DFT results

NaBaCu2As2 (sodium barium copper arsenide) in P-3m1 was studied in r2SCAN+rVV10, from the optical spectrum, where its ħω_p (Drude) equals 3.63 eV. OsSeS in Pmn21 was studied in r2SCAN, where its magnetic moment equals 0.0 μ_B/atom. Within r2SCAN, IrAsTe in P213 is found to have a mass density of 10.98 g cm⁻³, a ΔE vs. competing phases of -52 meV/atom and an atomisation energy per atom of 4.59 eV/atom. Experimentally, IrAsTe (pyrite-type derivative) has a density of 11.19 g/cm³ (298 K, X-ray density). Bi3SICl2 in C2/m was studied in r2SCAN+rVV10, where its separation ΔE between the top valence band and the next lower band at the hole band edge equals 0.29 eV, its minimum CB to CB+1 separation ΔE_min around the CBM equals 0.22 eV and its minimum splitting between the top two valence bands near the VBM equals 0.17 eV. Lu3In3SiF22 in Fm-3m (compare: mixture) was studied in LDA, where its volume V calculated within the local density approximation (LDA) equals 15.57 Å³/atom and its energy of formation ΔE_f (DFT-LDA) equals -3.453 eV/atom. AlHfF7 (aluminum hafnium fluoride) in P21 was studied in Slack's formula on r2SCAN's elastic constants, where its κ_L (Slack, 300 K) equals 12.2 W m-1 K-1. fluorite HfH2 in Fm-3m was studied in r2SCAN, where its E_f equals -0.5 eV/atom. Experiment gives HfH2 (I4/mmm) a formation enthalpy of -142 kJ/mol, or -0.4906 eV/atom (H2 reaction calorimetry at 334 K). Within r2SCAN, intermetallic Ra2PtGa in R3m is found to have a mass density of 7.30 g cm⁻³, a ΔE vs. competing phases of 32 meV/atom, an atomisation energy per atom of 3.48 eV/atom and a D(E_F) of 0.87 per eV per atom.